DFT results

compound & space group & case & method & remark & result & experimental value \\
\hline
TiMoAl2 & Imm2 & - & HSEsol & - & electronic DOS in a window of about ±0.2 eV centered on the Fermi energy 0.456 states/eV per atom; average electron speed at the Fermi level 3.687 10⁵ m/s & - \\
La$_{4}$Y$_{3}$ScO$_{12}$ & P$\bar{1}$ & - & PBEsol & - & effective mass of electrons 1.81 mₑ & - \\
(001) Ti$_{8}$In surface & I4/mmm & 5.9 Å film & HISS & - & work function 3.69 eV & - \\
HfSnS4 & Pmc21 & sheet, 1 layer & HSE06+D3 & - & energy of cleavage 0.22 J/m2 & - \\
(100) UPTe surface & I4/mmm & 4.0 Å film & HSE06 & - & electronic DOS in a window of about ±0.2 eV centered on the Fermi energy 0.199 states/eV per atom; spin polarisation near the Fermi level 66.90 %; largest single-site spin moment (m$_{max}$) 2.219 μB & - \\
barium zirconate & I4/mcm & point defect Ca$_\text{Zr}$, 8.33% Ca & HSE12s & - & computed widest gap in the density of states around E$_{F}$ 4.634 eV; computed gap between the highest occupied and lowest unoccupied levels 0.157 eV; total spin magnetic moment of the cell 2 μB; largest single-site spin moment (m$_{max}$) 0.496 μB & undoped BaZrO3 (Pm-3m): band gap 5.1 eV (powder, UV-vis diffuse reflectance) \\
Pt4ZnAl3 & I4/mmm & (100) surface, 10.0 Å film & r2SCAN & doubtful & electronic DOS in a window of about ±0.2 eV centered on the Fermi energy 0.343 states/eV per atom & - \\
Pd$_{3}$Te$_{4}$ & C2/m & - & r2SCAN+rVV10+SOC & - & electronic DOS in a window of about ±0.4 eV centered on the Fermi energy 0.422 states/eV per atom & - \\